Computed values

Within PBE0, Cu3Mg(OH)6Cl2 (space group P-3m1) is found to have a calculated band gap of 4.59 eV.

ZrSiS (space group P4/nmm) was studied in SCAN, where its bulk modulus equals 137 GPa. In the lab, it shows a bulk modulus of 141 GPa (tetragonal PbFCl-type, high-pressure synchrotron XRD).

Within B3LYP, monoclinic B2S3 (space group P2_1/c) (remark: it relaxed far from the starting structure) is found to have a calculated band gap of 4.12 eV. Measurements on B2S3 (phase not stated) find a band gap of 3.7 eV.

(NH4)6Sb4(SO4)3F12 (space group P3) was studied in BLYP (remark: it relaxed far from the starting structure; of the electrons alone, at long wavelengths), where its refractive index equals 1.56 and its birefringence equals 0.0151.

Within BLYP, LiOH (space group P4/nmm) is found to have a volume of 10.7 Å³/atom. As measured, it has a volume of 9.08 Å³/atom (diffraction).

Within DFT (r2SCAN), BaCuSF (space group P4/nmm) is found to have a lattice constant a of 4.108 Å and a lattice constant c of 9.106 Å. In the lab, it shows a = 4.123, c = 9.033 Å.

Within BEEF-vdW, vacancy-ordered double perovskite Rb2SnBr6 (space group Fm-3m) is found to have a volume of 37.9 Å³/atom.

Within vdW-DF-cx, AgGaTe2 (space group I-42d) is found to have a volume of 30.2 Å³/atom. Experiment gives it a volume of 29.51 Å³/atom (diffraction).

Within hybrid DFT (HSE06), fluorite TbO2 (4f electrons in the valence) is found to have a calculated band gap of 2.53 eV. As measured, it has a band gap of 2.0 eV (fluorite, powder, diffuse reflectance).

Within hybrid DFT (HSE06), cubic Rb2TeBr6 (on the r2SCAN+rVV10 structure) is found to have a calculated band gap of 2.42 eV. When it is measured, the optical gap is 2.07 eV (powder, UV-visible absorption edge).

Sr2Bi2O5 (space group Pnma) was studied in rev-vdW-DF2, where its calculated least direct gap equals 2.30 eV.

Within hybrid DFT (HSE06), rhombohedral CrBr3 is found to have a calculated band gap of 3.15 eV. In the lab, it shows an optical gap of 1.48 eV (1.6 K, photoluminescence).

Within PBE+D3, Na2W2O7 (space group Cmce) (remark: D3 may have made this false) is found to have an energy of formation of -2.20 eV/atom. In the lab, it shows a formation enthalpy of -2485 kJ/mol.

Within r²SCAN0, FePS3 (space group C2/m) is found to have an energy of formation of -0.65 eV/atom.

Within PET-MAD (a learned potential that was trained on r²SCAN), at its own relaxed structure and not DFT's, Nb5Ge3 (space group I4/mcm) is found to have a volume of 16.7 Å³/atom.

marcasite-type OsP2 (space group Pnnm) was studied in HSE06+D3, where its volume equals 14.1 Å³/atom. Experimentally, it has a volume of 14.45 Å³/atom (120 K, diffraction).

Within hybrid DFT (HSE06), akimotoite (MgSiO3) (space group R-3) is found to have a volume of 8.7 Å³/atom. Measurements on MgSiO3 (R-3) find a volume of 8.75 Å³/atom (diffraction).

WCl6 (space group R-3) was studied in PBE0, where its lattice constant a equals 6.843 Å and its lattice constant c equals 18.284 Å. In experiments on it, a = 6.09, c = 16.68 Å (α).

Within DFT (r2SCAN), OsTe2 (space group Pa-3) is found to have an energy of formation of -0.13 eV/atom.

delta-NbN was studied in r²SCAN+D3, where its bulk modulus equals 334 GPa. Experimentally, it has a bulk modulus of 348 GPa.

K3Nb2AsSe11 (space group Cc) was studied in revPBE, where its volume equals 33.2 Å³/atom. In the lab, it shows a volume of 27.76 Å³/atom (diffraction).

C14 TiCr2 (space group P63/mmc) was studied in r²SCAN+rVV10, where its bulk modulus equals 216 GPa. As measured, it has a bulk modulus of 159 GPa (C14).

Within DD-RSH-CAM with spin-orbit coupling, BaSn2S5 (space group Pccn) (on the r2SCAN+rVV10 structure) is found to have a calculated least direct gap of 2.96 eV.

rock-salt CaSe was studied in rVV10, where its energy of formation equals -2.08 eV/atom. When CaSe (Fm-3m) is measured, the formation enthalpy is -88 kcal/mol (298 K).